| Formula | Symmetry | Case | Functional | Remark | Result | measured |
|---|---|---|---|---|---|---|
| silicon monosulfide (SiS) | Cmc21 | +1.5% uniaxial strain along [100] | HSE06+D3(BJ) | doubtful: the cells may differ in a second way, such as a distortion that only some of them made, so their differences needn't come from the stated change | calculated smallest direct gap 0.780 eV | - |
| Mg3 Pb2 S4 Se2 Zn1 | P1 | -0.75% biaxial strain in the (001) plane | r2SCAN | - | hole mass (harmonic mean over directions) 1.507 m_e; energy relative to the unstrained cell 0.509 meV/atom; mean in-plane stress, positive in tension -0.376 GPa | - |
| RuPd3Co2 | P3m1 | - | PET-OMat-S (machine-learned potential) | - | energy of formation 0.10 eV/atom | - |
| BiTiF6 (bismuth titanium fluoride) | R-3 | +0.75% uniaxial strain along [0001] | PBEsol | - | density of states within about 0.2 eV of the Fermi level 0.848 states/eV per atom; spin polarisation near the Fermi level 99.99 %; largest spin moment on one atom 0.858 μB; energy relative to the unstrained cell 0.242 meV/atom; uniaxial stress, positive in tension 0.149 GPa | - |
| Ta2Se (tantalum selenide) | P4/nmm | -2% biaxial strain in the (001) plane | BEEF-vdW | - | density of states within about 0.2 eV of the Fermi level 0.763 states/eV per atom; mean in-plane stress, positive in tension -5.846 GPa | - |
| La4PSbAs2 | Cmmm | -2.25% biaxial strain in the (001) plane | BLYP | - | density of states within about 0.2 eV of the Fermi level 0.103 states/eV per atom | - |
| Au2 Ge1 S4 Zn1 | Pmn21 | - | HSE06 | - | calculated smallest direct gap 2.041 eV | - |
| W-Ta-Ni compound W2Ta3Ni | Cm | - | r²SCAN+rVV10 | - | calculated band gap 0.00 eV | - |
| C9H5N | P-1 | +1.5% biaxial strain in the (001) plane | rVV10 | - | energy relative to the unstrained cell 0.263 meV/atom; mean in-plane stress, positive in tension 0.254 GPa | - |
| Ir-Zn compound Ir5Zn3 | Cmmm | - | MS0 | - | density of states within about 0.2 eV of the Fermi level 0.955 states/eV per atom | - |
| C4H9NO2Se | P-1 | - | HSE06+D3(BJ) | - | calculated smallest direct gap 5.213 eV; hole mass (harmonic mean over directions) 2.535 m_e | - |
| CaLa2SiO6 | R-3 | - | HSE06 | - | bulk modulus 154 GPa | - |
| Cd4 Pb1 S3 Te2 | I4/mmm | - | HSE06 | - | calculated band gap 0.00 eV | - |
| Ca2 Ga3 La1 Pd1 Pt2 | Amm2 | - | HSE06 | - | density of states within about 0.2 eV of the Fermi level 0.437 states/eV per atom | - |
| NaMoIn2F6 | P4/mmm | P4/mmm order with 33% unlike pairs | r2SCAN | - | calculated band gap 1.27 eV | - |
| RuRh4Si5 (ruthenium rhodium silicide) | Cmmm | - | PBEsol | - | energy of formation -0.64 eV/atom | - |
| C10HgMn2O10 | P-1 | at 1.5 GPa | rVV10 | - | hole mass (harmonic mean over directions) 3.487 m_e | - |
| Sn-Zn-Bi compound Sn2ZnBi2 | I4/mmm | - | PET-OMat-S (machine-learned potential) | - | lowest optical phonon at the zone centre (negative if imaginary) -66.90 cm⁻¹ | - |
| Ni2GeO4 | Fd-3m | +3% uniaxial strain along [110], other dimensions held | r2SCAN | - | calculated band gap 2.03 eV | - |
| oxygen (O) | R-3m | at 1.5 GPa | rev-vdW-DF2 | - | onset of strong absorption (10 per μm) 6.098 eV; reflectance at 589 nm 4.022 %; refractive index at 589 nm 1.502; extinction coefficient at 589 nm 0.000; refractive index at 193 nm 2.724; extinction coefficient at 193 nm 1.249 | O2 (solid) at ambient pressure: refractive index = 1.25 (4 K) |
| Se1 Te1 | P1 | -1% uniaxial strain along [100] | rev-vdW-DF2 | doubtful: it relaxed to a cell whose proportions differ from the given one's by over 8% | volume 28.8 Å³/atom | - |
| Ba-In-Sn compound Ba2In7Sn | P-4m2 | -0.5% uniaxial strain along [110] | PBEsol | - | energy relative to the unstrained cell 0.119 meV/atom; uniaxial stress, positive in tension -0.247 GPa | - |
| AgHgAl2O4 (silver mercury aluminum oxide) | P-6m2 | - | LDA | - | volume 11.2 Å³/atom | - |
| Cd4SeTe3 | P3m1 | - | SevenNet-0 (machine-learned potential) | - | shear modulus (Hill average) 9.77 GPa; Young's modulus (Hill average) 26.85 GPa; elastic constant C11 48.74 GPa; elastic constant C12 30.82 GPa; elastic constant C13 26.78 GPa; elastic constant C33 55.50 GPa | - |
| cubic GeTe | Fm-3m | at 4 GPa | LDA | - | volume 24.0 Å³/atom | GeTe (Fm-3m) at ambient pressure: volume = 27.16 Å³/atom (diffraction) |
| Ta-Nb-Mo compound Ta3NbMo2 | I4/mmm | I4/mmm order with 56% unlike pairs | TM | - | energy of formation -0.11 eV/atom | - |
| Co2CuPtRu2Si6 | Pm | - | r2SCAN | - | calculated band gap 0.00 eV | - |
| titanium phosphide (TiP) | Fm-3m | - | LDA+SOC | - | density of states within about 0.2 eV of the Fermi level 0.667 states/eV per atom; mean Fermi velocity 5.011 10⁵ m/s | - |
| Cu-Ru-Fe-Al compound CuRuFeAl | F-43m | - | LDA | - | calculated band gap 0.00 eV | - |
| SmIr3B (samarium iridium boride) | Pm-3m | -1.5% biaxial strain in the (001) plane | r2SCAN | doubtful: the cells may be in different spin or electronic states, so their differences needn't come from the stated change | net moment 1.00 μB/atom | - |
| PbMn2Cl6 (lead manganese chloride) | P-31m | - | HSE06 | - | calculated band gap 4.15 eV | - |
| K-Au-Bi compound K5AuBi2 | R-3m | - | TASK | - | mean electron mass 0.25 m_e | - |